First-principles data

Q: What does PBE+D4 give for monoclinic Cd3 Se2 Te2 Zn1 (#6)?
A: The mean electron effective mass is 0.06 m_e.

Task: estimate the r2SCAN+D3(BJ) result for orthorhombic Ta$_{2}$O$_{5}$ (ditantalum pentoxide) (#59) (-0.5% biaxial strain in the (100) plane).
Answer: mean electron effective mass 0.49 m_e

Q: What does DFT-PBEsol give for CaPbZr2O6 (Pmm2) (at 2.5 GPa)?
A: The mean electron effective mass is 0.89 m_e.

Q: What does DFT-PBE give for monoclinic As3 S12 Sb1 Zr2 (#6)?
A: The mean electron effective mass is 0.75 m_e.

Q: What does DFT (LDA) give for trigonal S2 Te1 Zn3 (#156)?
A: The mean electron effective mass is 0.13 m_e.

Q: What does DFT-PBEsol give for Na2TaNbO6 (R3) (+0.75% shear strain between [1-100] and [0001]) (remark: doubtful: the k-points may have missed a band edge, or a crossing of bands)?
A: The mean electron effective mass is 2.71 m_e.

Task: estimate the LDA+U result for orthorhombic Pb$_{2}$ZrTiO$_{6}$ (lead zirconate titanate 50/50) (#25) (+1% biaxial strain in the (001) plane).
Answer: mean electron effective mass 0.32 m_e

Task: estimate the PBE+D3(BJ) result for α-anhydrous magnesium chloride.
Answer: mean electron effective mass 0.38 m_e

Q: What does DFT-PBEsol give for monoclinic Cd5 Pb1 S2 Se4 (#8) (+1.5% uniaxial strain along [010], other dimensions held)?
A: The mean electron effective mass is 0.20 m_e.

Task: estimate the AM05 result for trigonal Al1 La2 O6 Y1 (#156).
Answer: mean electron effective mass 0.64 m_e

Q: What does DFT-PBEsol give for monoclinic Al2 Ga2 O8 Sn1 (#12)?
A: The mean electron effective mass is 0.32 m_e.

Task: estimate the r2SCAN+D3(BJ) result for GaAlB2N4 (Cm).
Answer: mean electron effective mass 0.66 m_e

Q: What does rev-vdW-DF2 give for monoclinic Ge1 S1 Se1 Sn1 (#6) (+2% biaxial strain in the (001) plane)?
A: The mean electron effective mass is 0.39 m_e.

Task: estimate the DFT (LDA) result for Mg2Hg3Te5 (Imm2) (+0.75% shear strain between [100] and [010]).
Answer: mean electron effective mass 0.03 m_e

Task: estimate the DFT-r2SCAN result for monoclinic O8 Si3 Sn1 (#10) (+0.75% uniaxial strain along [001]).
Answer: mean electron effective mass 0.45 m_e

Q: What does DFT-PBE give for monoclinic Ga4 S3 Se1 (#6) (remark: doubtful)?
A: The mean electron effective mass is 0.38 m_e.

Task: estimate the WC result for orthorhombic Ba$_{2}$In$_{2}$O$_{5}$ (barium indium oxide) (#46) (+2% uniaxial strain along [100], other dimensions held).
Answer: mean electron effective mass 0.23 m_e

Q: What does revPBE give for monoclinic O8 Si3 Ti1 (#10)?
A: The mean electron effective mass is 1.07 m_e.

Q: What does DFT-r2SCAN give for orthorhombic As2 Bi1 Mg6 Sb1 (#40)?
A: The mean electron effective mass is 0.14 m_e.

Q: What does DFT-PBE give for trigonal Mg1 Pb2 S3 (#164) (remark: doubtful: the gap is so narrow that the bands may be inverted)?
A: The mean electron effective mass is 0.32 m_e.

When AgCl (Fm-3m) at ambient pressure is measured, the electron mass is 0.3988 m_e (cyclotron resonance).
Task: estimate the r2SCAN+D3(BJ) result for B1 silver monochloride (at 2 GPa).
Answer: mean electron effective mass 0.28 m_e

Q: What does DFT (LDA) give for rhombohedral C4 Fe3 Ru1 (#146) (remark: doubtful: the gap is so narrow that the bands may be inverted)?
A: The mean electron effective mass is 1.26 m_e.

Task: estimate the revPBE result for cubic Bi1 K1 O6 Ti2 (#225) (at 4 GPa).
Answer: mean electron effective mass 0.29 m_e

Q: What does DFT-PBEsol give for monoclinic O6 Si2 Ti1 (#5) (-1% biaxial strain in the (100) plane) (remark: doubtful)?
A: The mean electron effective mass is 6.43 m_e.